With DFT (r2SCAN), we obtain for a substitutional sodium impurity at the potassium site in CsKMgPb (space group Ama2) (1 out of 8) a length of lattice vector a of 6.759 angstrom, a lattice parameter b of 9.112 angstrom, a c-axis length of 11.61 angstrom, an average distance from the dopant site to its 15 nearest neighbors of 4.223 angstrom and a volume change per atom of -0.729 %.

Calculations on Cr substituting for Mg in geikielite (MgTiO3) (space group R-3) (1 in 14) with DFT (r2SCAN) yield a length of lattice vector a of 5.053 angstrom, a c-axis length of 13.86 angstrom, an average distance from the dopant site to its 6 nearest neighbors of 2.038 angstrom and a volume change per atom of -0.133 %.

With DFT (r2SCAN), we obtain for Cu3AgO4 (space group Pmmm) a length of lattice vector a of 3.079 angstrom, a lattice parameter b of 5.314 angstrom, a c-axis length of 5.674 angstrom, a ρ of 6.483 g cm⁻³, a ⟨dNN⟩ of 1.942 angstrom and an average distance between Cu and its 4 nearest neighbours of 1.942 angstrom.

When YSi2 (I41/amd) is measured, a = 4.04, c = 13.42 Å (alpha-ThSi2 type). With DFT-PBEsol, we obtain for ThSi2-type yttrium disilicide (space group I4_1/amd) a length of lattice vector a of 3.898 angstrom and a c-axis length of 14.78 angstrom.

Experimentally, Al2O3 (C2/m) has a = 11.854, b = 2.904, c = 5.622 Å (neutron powder diffraction, on the paper's own axes). Calculations on theta-aluminum oxide with DFT (r2SCAN) yield a length of lattice vector a of 11.81 angstrom, a lattice parameter b of 2.909 angstrom and a c-axis length of 5.620 angstrom.

With DFT (r2SCAN), we obtain for SrPt2Zn3 (space group P6/mmm) a length of lattice vector a of 5.576 angstrom and a c-axis length of 4.086 angstrom.

With DFT (r2SCAN), we obtain for Ba2HgSbBi (space group Cmc2_1) a length of lattice vector a of 4.984 angstrom, a lattice parameter b of 18.75 angstrom and a c-axis length of 8.388 angstrom.

With DFT-PBEsol, we obtain for La2PbTiO6 (space group R3) a length of lattice vector a of 5.890 angstrom and a c-axis length of 15.15 angstrom.

With DFT-PBEsol, we obtain for GdNi4Si (space group Cmmm) a length of lattice vector a of 5.014 angstrom, a lattice parameter b of 8.103 angstrom, a c-axis length of 3.907 angstrom, a ρ of 8.790 g cm⁻³, a ⟨dNN⟩ of 2.425 angstrom and an average distance between Si and its 8 nearest neighbours of 2.362 angstrom.

Calculations on a substitutional cadmium impurity at the zinc site in Y4PtZn2Al (space group R-3m) (1 out of 8) with DFT (r2SCAN) yield a length of lattice vector a of 5.041 angstrom, a c-axis length of 24.60 angstrom, an average distance from the dopant site to its 14 nearest neighbors of 3.322 angstrom and a volume change per atom of 0.886 %.

Calculations on a substitutional iron impurity at the silicon site (site 3 of 3) in 6H-silicon carbide (1 out of 24) with DFT (r2SCAN) yield a length of lattice vector a of 3.080 angstrom, a c-axis length of 15.12 angstrom, an average distance from the dopant site to its 4 nearest neighbors of 1.901 angstrom and a volume change per atom of 0.166 %.

With DFT (r2SCAN), we obtain for In substituting for Ga (next to 2 Co and 3 Ga) in LaCoGa6 (space group P4/mmm) (1 in 24) a length of lattice vector a of 4.239 angstrom, a c-axis length of 8.079 angstrom, an average distance from the dopant site to its 5 nearest neighbors of 2.643 angstrom and a volume change per atom of 1.390 %.

Calculations on a substitutional bismuth impurity at the hafnium site in HfTe (space group P4/nmm) (1 out of 16) with r²SCAN+D3(BJ) yield a length of lattice vector a of 3.720 angstrom, a c-axis length of 7.361 angstrom, an average distance from the dopant site to its 9 nearest neighbors of 3.155 angstrom and a volume change per atom of 3.375 %.

With DFT (r2SCAN), we obtain for ScInGaN3 (space group Cm) a length of lattice vector a of 12.29 angstrom, a lattice parameter b of 3.404 angstrom and a c-axis length of 8.096 angstrom.

Calculations on a substitutional gallium impurity at the molybdenum site in tetragonal barium molybdate (doped with 25% gallium) with hybrid DFT (HSE06) yield a length of lattice vector a of 5.642 angstrom, a c-axis length of 12.87 angstrom, an average distance from the dopant site to its 4 nearest neighbors of 1.839 angstrom and a volume change per atom of 1.228 %.

Calculations on Rb2TcBr2I4 (space group C2/m) with DFT (r2SCAN) yield a length of lattice vector a of 13.08 angstrom, a lattice parameter b of 7.976 angstrom, a c-axis length of 8.146 angstrom, a ρ of 4.636 g cm⁻³, a ⟨dNN⟩ of 2.837 angstrom and a conventional-cell β of 127.9 deg.

With DFT (r2SCAN), we obtain for YB (space group Cmcm) a length of lattice vector a of 3.567 angstrom, a lattice parameter b of 12.97 angstrom, a c-axis length of 3.192 angstrom, a ρ of 4.483 g cm⁻³, a ⟨dNN⟩ of 2.158 angstrom and a shortest interatomic distance of 1.702 angstrom.

With DFT (r2SCAN), we obtain for a substitutional arsenic impurity at the nitrogen site (next to 4 Sc and 2 Y) in Y2Sc3InN6 (space group P2/m) (1 out of 12) a length of lattice vector a of 5.861 angstrom, a lattice parameter b of 3.359 angstrom, a c-axis length of 8.203 angstrom, an average distance from the dopant site to its 6 nearest neighbors of 2.544 angstrom and a volume change per atom of 5.840 %.

Calculations on HfZr2S4Se2 (space group P3m1) with r²SCAN+D3(BJ) yield a length of lattice vector a of 3.700 angstrom and a c-axis length of 17.89 angstrom.

With DFT (r2SCAN), we obtain for RuRhAl2 (space group Fm-3m) a length of lattice vector a of 5.952 angstrom, a ρ of 8.127 g cm⁻³, a ⟨dNN⟩ of 2.577 angstrom and a shortest interatomic distance of 2.577 angstrom.

With DFT-PBEsol, we obtain for a substitutional silver impurity at the iron site in FeCo8Ni (space group Pm) (1 out of 4) a length of lattice vector a of 2.468 angstrom, a lattice parameter b of 4.001 angstrom, a c-axis length of 10.80 angstrom, an average distance from the dopant site to its 12 nearest neighbors of 2.532 angstrom and a volume change per atom of 1.523 %.

Calculations on Rh substituting for Li (site 2 of 2) in hexagonal LiO (space group P63/mmc) (1 in 16) with DFT-PBEsol yield a length of lattice vector a of 3.002 angstrom, a c-axis length of 8.682 angstrom, an average distance from the dopant site to its 6 nearest neighbors of 1.966 angstrom and a volume change per atom of 5.965 %.

Calculations on Pb3Te2Br2 (space group P-1) with DFT (r2SCAN) yield a length of lattice vector a of 4.580 angstrom, a lattice parameter b of 7.920 angstrom, a c-axis length of 7.956 angstrom, a ρ of 6.418 g cm⁻³, a ⟨dNN⟩ of 3.083 angstrom and an average distance between Te and its 5 nearest neighbours of 3.203 angstrom.

With hybrid DFT (HSE06), we obtain for Al2SSe2 (space group Imm2) a length of lattice vector a of 3.832 angstrom, a lattice parameter b of 11.41 angstrom and a c-axis length of 5.613 angstrom.

Calculations on Si substituting for P in CuP2O4H4 (space group P21/c) (12.5% Si) with r²SCAN+D3(BJ) yield a length of lattice vector a of 7.039 angstrom, a lattice parameter b of 5.275 angstrom, a c-axis length of 6.131 angstrom, an average distance from the dopant site to its 4 nearest neighbors of 1.558 angstrom and a volume change per atom of -0.481 %.

With DFT-PBEsol, we obtain for AuSnSb (space group Pbca) a length of lattice vector a of 6.666 angstrom, a lattice parameter b of 6.754 angstrom, a c-axis length of 13.18 angstrom, a ρ of 9.797 g cm⁻³, a ⟨dNN⟩ of 2.721 angstrom and an average distance between Au and its 6 nearest neighbours of 2.743 angstrom.

With DFT (r2SCAN), we obtain for a substitutional cadmium impurity at the gold site in Zr2AuAl2 (space group C2/m) (1 out of 6) a length of lattice vector a of 10.34 angstrom, a lattice parameter b of 4.211 angstrom, a c-axis length of 9.904 angstrom, an average distance from the dopant site to its 4 nearest neighbors of 2.629 angstrom and a volume change per atom of 0.564 %.

Calculations on a substitutional germanium impurity at the gallium site (site 2 of 2) in Ga2Al3BN6 (space group R3) (1 out of 8) with DFT (r2SCAN) yield a length of lattice vector a of 5.296 angstrom, a c-axis length of 14.72 angstrom, an average distance from the dopant site to its 4 nearest neighbors of 2.007 angstrom and a volume change per atom of 0.821 %.

Calculations on Rh2NiInC (space group P4/mmm) with DFT (r2SCAN) yield a length of lattice vector a of 4.074 angstrom and a c-axis length of 3.886 angstrom.

Calculations on Ag3Sn (space group Pm-3m) with DFT (r2SCAN) yield a length of lattice vector a of 4.226 angstrom.

With DFT (r2SCAN), we obtain for Sc4RuPd2Zn (space group C2/m) a length of lattice vector a of 8.009 angstrom, a lattice parameter b of 4.623 angstrom, a c-axis length of 8.063 angstrom, a ρ of 6.596 g cm⁻³, a ⟨dNN⟩ of 2.779 angstrom and an average distance between Ru and its 8 nearest neighbours of 2.795 angstrom.

With DFT (r2SCAN), we obtain for a substitutional scandium impurity at the titanium site (site 1 of 3) in Ti3Ta4NbC4 (space group P3m1) (doped with 8.33% scandium) a length of lattice vector a of 3.097 angstrom, a c-axis length of 19.80 angstrom, an average distance from the dopant site to its 3 nearest neighbors of 2.259 angstrom and a volume change per atom of 0.740 %.